arsenic triselenide (As₂Se₃), two-dimensional structure; DFT-r2SCAN; EA: 4.59 eV
monoclinic ordered Hg₀.₇₅Zn₀.₂₅S (Cm), (0 1 0)-oriented surface, 4.0 Å film; DFT-HSE06; EA: 3.85 eV
InCrO2 (R-3m), (11-20) surface, 9.0 Å film; DFT-r2SCAN; EA: 3.83 eV
NaH2I (P21/m), sheet, 3 layers; HSE06+D3 (remark: doubtful: the cell may not be fully relaxed); EA: 1.17 eV
tetragonal tin monosulfide (SnS) (I4/m), (1 0 0)-oriented surface, 16.6 Å film; DFT-PBEsol; EA: 4.13 eV [experimental value: SnS (orthorhombic (GeS-type, Pnma)): electron affinity = 3.78 eV ((100) face, photoemission plus optical absorption)]
monoclinic CaMnF₆ (C2/m), (0 1 0)-oriented surface, 8.6 Å film; vdW-DF-cx; EA: 6.15 eV
Mg2Zn2Se3Te (Cm), (010) surface, 6.3 Å film; MS1; EA: 3.14 eV
rhombohedral HgZn₃S₃Se (R3m), (112̄0)-oriented surface, 5.9 Å film; DFT-r2SCAN; EA: 3.96 eV
monoclinic strontium metavanadate (SrV₂O₆) (C2/m), (1 1 0)-oriented surface, 6.7 Å film; DFT-r2SCAN (remark: doubtful: the cells may differ in a second way, such as a distortion that only some of them made, so their differences needn't come from the stated change); EA: 4.04 eV
Mn2TiSe4 (Cm), (010) surface, 7.0 Å film; DFT-HSE06; EA: 4.36 eV
monoclinic In₄Ga₂Te₃Se₃ (Cm), two-dimensional structure, 1 layer; r2SCAN+rVV10 (remark: doubtful); EA: 3.98 eV
monoclinic Rb₂CaSn₂Se₄ (C2/m), (0 1 0)-oriented surface, 6.2 Å film; DFT-r2SCAN (remark: doubtful: the cell's symmetry or starting geometry may have kept it from a lower structure); EA: 2.68 eV
Cs2SnCl4Br2 (I4/mmm), (100) surface, 15.0 Å film; N12; EA: 4.38 eV
monoclinic CaBiO₂Cl (P2₁/m), (1 1 0)-oriented surface, 10.2 Å film; SCAN+rVV10; EA: 3.08 eV
Cu2O (Pn-3m), (311) surface, 5.1 Å film; HISS; EA: 4.01 eV [experimental value: Cu2O (Pn-3m): electron affinity = 3.1 eV (approximate value)]
orthorhombic SrNiF₄ (Cmc2₁), (0 1 0)-oriented surface, 21.5 Å film; DFT-HSE06 (remark: not the ground state); EA: 2.13 eV
AsSeCl (P63mc), sheet, 2 layers; r2SCAN+D3(BJ) (remark: doubtful); EA: 6.40 eV
InBNP (Cm), (010) surface, 7.5 Å film; r2SCAN+D3(BJ); EA: 3.90 eV
monoclinic TaPt₂Se₃Te₃ (Cm), (0 1 0)-oriented surface, 7.7 Å film; DFT-HSE06; EA: 4.89 eV
monoclinic HfSeTe (Cm), two-dimensional structure, 1 layer; r2SCAN+D3(BJ); EA: 4.81 eV
tetragonal BaZnBiSb (I4/mmm), (1 0 0)-oriented surface, 4.5 Å film; HISS; EA: 3.82 eV
Zn2SeTe (I-42d), (110) surface, 14.5 Å film; r2SCAN+rVV10; EA: 3.54 eV
CdHg2Zn2Te5 (R3m), (010) surface, 4.5 Å film; DFT-PBEsol; EA: 3.46 eV
Cs2LiFeCl6 (Fm-3m), (110) surface, 7.1 Å film; DFT-HSE06 (remark: not the ground state); EA: 4.43 eV
monoclinic Ag₅F₃Br₂ (C2/m), (1 0 0)-oriented surface, 15.4 Å film; HSEsol+SOC; EA: 5.26 eV
orthorhombic LuSeO₃Cl (Pnma), (0 1 0)-oriented surface, 10.2 Å film; DFT-HSE06; EA: 2.39 eV
pyrite-type GeN₂, (0 0 1)-oriented surface, 7.0 Å film; N12; EA: 3.63 eV
monoclinic RhClI₂ (C2/m), two-dimensional structure, 1 layer; r2SCAN+D3(BJ); EA: 4.52 eV
monoclinic ordered GaTe₀.₅Se₀.₅ (C2/m), two-dimensional structure, 2 layers; PBEsol+D3(BJ); EA: 3.86 eV
trigonal SrMn₂F₆ (P3̄1m), (101̄1)-oriented surface, 10.5 Å film; optB88-vdW; EA: 2.43 eV
NbCoP (Pnma), (010) surface, 7.1 Å film; DFT-HSE06; EA: 4.32 eV
orthorhombic InAlAsSb (Pmn2₁), (1 1 0)-oriented surface, 3.7 Å film; DFT (LDA); EA: 3.72 eV